CaCN<sub>2</sub> (space group R-3m, rhombohedral), -1% (0001) biaxial strain; r²SCAN; cell volume per atom 14.3 Å^3/atom; vs lab value: unstrained CaCN2 (R-3m): volume = 14.54 Å³/atom (diffraction)
Pt<sub>4</sub>Tl<sub>2</sub>Bi<sub>3</sub>I<sub>3</sub> (platinum thallium bismuth iodide), nanosheet; vdW-DF-cx (remark: doubtful); VBM depth below vacuum 4.93 eV
CrN (chromium nitride) (space group I4/mmm, tetragonal), +0.5% (001) biaxial strain; SevenNet-l3i5 (machine-learned potential); E<sub>strained</sub> − E<sub>unstrained</sub> 0.133 meV per atom; mean in-plane normal stress in the tension-positive convention 0.427 GPa
rocksalt CaSe (space group Fm-3m, cubic); r²SCAN; m.p. 2514 K; vs lab value: melting point = 1400 °C
ordered Zr<sub>0.5</sub>Ti<sub>0.5</sub>O<sub>2</sub> (space group P-4m2, tetragonal); SevenNet-0 (machine-learned potential); cell volume per atom 10.9 Å^3/atom
WP (tungsten phosphide) (space group P6<sub>3</sub>/mmc, hexagonal); PET-OMat-S (machine-learned potential); E<sub>f</sub> -0.32 eV atom⁻¹
orthorhombic MnTbO<sub>3</sub>; PBE+U; lattice constant a 5.896 Å; lattice parameter b 7.491 Å; c-axis length 5.342 Å; vs lab value: a = 5.302, b = 5.856, c = 7.4 Å (orthorhombic distorted perovskite, 300 K, Pbnm setting, powder neutron diffraction, on the paper's own axes)
LiCaSb (lithium calcium antimonide) (space group P4/nmm, tetragonal); GGA-PBEsol; E<sub>f</sub> -0.94 eV atom⁻¹
HfZrN (hafnium zirconium nitride) (space group Pm, monoclinic), +1.5% (001) biaxial strain; PET-OMat-S (machine-learned potential); cell volume per atom 16.0 Å^3/atom
ordered AlP<sub>0.5</sub>As<sub>0.5</sub> (space group R3m, rhombohedral); GGA-PBEsol; lattice constant a 3.941 Å; c-axis length 19.32 Å; density 3.064 g/cm³; mean nearest-neighbour (NN) spacing 2.393 Å; shortest Al–X distance (X in the first shell) 2.371 Å; maximum first-shell bond length around aluminum 2.456 Å
TiSi<sub>3</sub>O<sub>8</sub> (space group P2/m, monoclinic); GGA-PBEsol; ⟨d⟩ from the Ti site to its 6 NNs 1.928 Å
Ti<sub>5</sub>Al<sub>2</sub>C<sub>3</sub> (titanium aluminum carbide) (space group R-3m, rhombohedral); r²SCAN (remark: doubtful: it includes the strain energy of another functional's geometry); E<sub>f</sub> -0.88 eV atom⁻¹